Computed values

Within PBEsol, trigonal GeSi$_{3}$C$_{3}$Sn (space group P3m1, trigonal) is found to have a volume of 14.0 Å³ per atom.
The (010) face of orthorhombic Al$_{2}$GaAs$_{3}$ (space group Imm2, orthorhombic) (film thickness 12.2 Å) was studied in PBE, where its ionization potential equals 5.16 eV.
Within PBE, hexagonal LaCuSi (space group P6$_{3}$/mmc, hexagonal) is found to have a density of states within about 0.4 eV of the Fermi level of 0.598 states/eV per atom.
A sheet of Hf4Zr2Se7S5 was studied in RPBE, where its ionization potential equals 5.69 eV.
rhombohedral HgZrS$_{3}$ (space group R$\bar{3}$c, rhombohedral) was studied in LDA, where its volume equals 21.5 Å³ per atom.
Within PET-OMat-S (machine-learned potential), neutral antisite iron on the aluminum sublattice (FeAl) in L21 Co$_{2}$FeAl (32-atom supercell, referenced to the pure elements) is found to have a defect formation energy of 1.30 eV.
The (111) face of cubic cesium hexachlorohafnate (space group Fm$\bar{3}$m, cubic) (film thickness 11.9 Å) was studied in HSE06@PBE, where its computed smallest direct gap equals 5.864 eV. Experimentally, bulk Cs2HfCl6 (Fm-3m) has an optical gap of 5.6 eV (powder, photoluminescence excitation maximum of the intrinsic 375 nm emission).
The (10$\bar{1}$0) face of trigonal AuCuSb$_{2}$ (space group P$\bar{3}$m1, trigonal) (film thickness 7.4 Å) was studied in PBEsol+D3, where its computed band gap equals 0.00 eV.
monoclinic Zr$_{3}$Ti$_{2}$VC$_{6}$ (space group C2/m, monoclinic) was studied in PET-OMAD-S (machine-learned potential), where its volume equals 11.1 Å³ per atom.
Oxygen replacing nitrogen (ON) in titanium mononitride (substituted fraction x = 1/16) was studied in MACE-MPA-0 (machine-learned potential), where its substitution energy equals -1.69 eV.
rhombohedral ordered Ga$_{0.6}$Al$_{0.4}$As (space group R3m, rhombohedral) was studied in HSE06+D3(BJ)-ATM, where its computed widest gap near the Fermi level equals 1.778 eV and its computed gap between filled and empty levels equals 1.778 eV. Experimentally, Ga0.6Al0.4As (alloy, F-43m) has a band gap of 1.92 eV (film, 296 K, band-edge photoluminescence peak energy, composition by AES).
gallium(III) nitride (+0.75% biaxial strain in the (0001) plane) was studied in PBE, where its lattice constant a equals 3.243 Å and its lattice constant c equals 5.226 Å. Measurements on unstrained GaN (P63mc) find a = 3.19 Å (300 K).